1. CsLaS$_2$ in R$\bar{3}$m, no. 166: GGA-PBEsol mean atomic volume 32 Å3/atom
2. ordered AlAs$_{0.5}$Sb$_{0.5}$ in P$\bar{4}$m2, no. 115, (001) biaxial strain, ε = +1%: GGA-PBE mean atomic volume 27 Å3/atom
3. Cu2Al3 in P-3m1, +1% biaxial strain in the (0001) plane: r²SCAN mean atomic volume 15 Å3/atom
4. AgAl in P-3m1: LDA mean atomic volume 16 Å3/atom; vs measured: AgAl (R-3m): volume 17.18 Å³/atom (diffraction)
5. face-centered cubic Rh, external pressure of 20 GPa: GGA-PBEsol mean atomic volume 13 Å3/atom; vs measured: Rh (Fm-3m) at ambient pressure: volume 13.75 Å³/atom (diffraction)
6. L12 Ag3Mg in Pm-3m: PET-OMAD-S (machine-learned potential) mean atomic volume 17 Å3/atom; vs measured: volume 17.34 Å³/atom (diffraction)
7. CaCN$_2$ in R$\bar{3}$m, no. 166: r²SCAN mean atomic volume 15 Å3/atom; vs measured: volume 14.54 Å³/atom (diffraction)
8. α-Sn, external pressure of 1.5 GPa: GGA-PBE mean atomic volume 35 Å3/atom; vs measured: Sn (Fd-3m) at ambient pressure: volume 34.19 Å³/atom (diffraction)
9. wurtzite InN in P63mc, at 3 GPa: LDA mean atomic volume 15 Å3/atom; vs measured: InN (P63mc) at ambient pressure: volume 15.39 Å³/atom (diffraction)
10. TiW$_2$ in P$\bar{3}$m1, no. 164: EAM (force field) mean atomic volume 17 Å3/atom
11. zinc-blende ZnS: GGA-PBE mean atomic volume 20 Å3/atom; vs measured: volume 19.78 Å³/atom (diffraction)
12. L12 LuAl3 in Pm-3m: GGA-PBEsol mean atomic volume 18 Å3/atom
13. Nb2RuC in P63/mmc: GGA-PBEsol mean atomic volume 14 Å3/atom
14. Sr$_4$SeO$_3$ in Pm$\bar{3}$m, no. 221: GGA-PBEsol mean atomic volume 21 Å3/atom
15. YGaN$_2$ in P3m1, no. 156, (0001) biaxial strain, ε = -1%: GGA-PBEsol mean atomic volume 14 Å3/atom
16. hexagonal ReB$_2$ in P6$_3$/mmc, no. 194, external pressure of 12 GPa: PET-MAD-S 1.6 (machine-learned potential) mean atomic volume 9 Å3/atom; vs measured: ReB2 (P63/mmc) at ambient pressure: volume 9.08 Å³/atom (diffraction)
17. famatinite Cu3SbS4 in I-42m, at 8 GPa: r²SCAN mean atomic volume 18 Å3/atom; vs measured: Cu3SbS4 (I-42m) at ambient pressure: volume 19.49 Å³/atom (diffraction)
18. B1 AgCl, external pressure of 2 GPa: LDA mean atomic volume 19 Å3/atom; vs measured: AgCl (Fm-3m) at ambient pressure: volume 21.33 Å³/atom (diffraction)
19. Fe in Fm-3m: GGA-PBEsol (remark: doubtful) mean atomic volume 10 Å3/atom; vs measured: volume 11.58 Å³/atom (diffraction)
20. Pd in Fm-3m, +0.75% biaxial strain in the (001) plane: PET-MAD-S 1.6 (machine-learned potential) mean atomic volume 15 Å3/atom; vs measured: unstrained Pd (Fm-3m): volume 14.71 Å³/atom (diffraction)
21. YAlN$_2$ in P3m1, no. 156, (0001) biaxial strain, ε = -3%: LDA mean atomic volume 13 Å3/atom
22. beta-cristobalite SiO$_2$ in I$\bar{4}$2d, no. 122: r²SCAN mean atomic volume 15 Å3/atom; vs measured: SiO2 (P3121): volume 12.58 Å³/atom (diffraction)
23. graphite (C) in P6$_3$/mmc, no. 194, uniaxially strained by -4.5% along [11$\bar{2}$0]: rev-vdW-DF2 mean atomic volume 8 Å3/atom; vs measured: unstrained C (P63/mmc): volume 8.82 Å³/atom (diffraction)
24. Os in P63/mmc: GGA-PBEsol mean atomic volume 14 Å3/atom; vs measured: volume 13.99 Å³/atom (diffraction)
25. NaCl-type SnSe: r²SCAN mean atomic volume 27 Å3/atom; vs measured: volume 27.27 Å³/atom (diffraction)
26. ordered IrGe$_{0.5}$Si$_{0.5}$ in Fm$\bar{3}$m, no. 225: LDA mean atomic volume 14 Å3/atom
27. B2 ZrRu, (001) biaxial strain, ε = +1.5%: GGA-PBEsol mean atomic volume 17 Å3/atom; vs measured: unstrained ZrRu (Pm-3m): volume 17.16 Å³/atom (diffraction)
28. cubic perovskite CsHgF3 in Pm-3m, at 5 GPa: r²SCAN mean atomic volume 18 Å3/atom; vs measured: CsHgF3 (Pm-3m) at ambient pressure: volume 19.09 Å³/atom (diffraction)
29. anti-CdI2-type Ag$_2$F, uniaxially strained by +2% along [1$\bar{1}$00]: r²SCAN mean atomic volume 15 Å3/atom; vs measured: unstrained Ag2F (P-3m1): volume 14.56 Å³/atom (diffraction)
30. Ru$_2$GeTi in P4/mmm, no. 123: r²SCAN mean atomic volume 14 Å3/atom
31. gamma-TiCu in P4/nmm, no. 129, (001) biaxial strain, ε = +2%: PET-OMat-S (machine-learned potential) mean atomic volume 15 Å3/atom; vs measured: unstrained TiCu (P4/nmm): volume 14.22 Å³/atom (diffraction)
32. macedonite (PbTiO$_3$): optB88-vdW mean atomic volume 13 Å3/atom; vs measured: volume 12.62 Å³/atom (298 K, diffraction)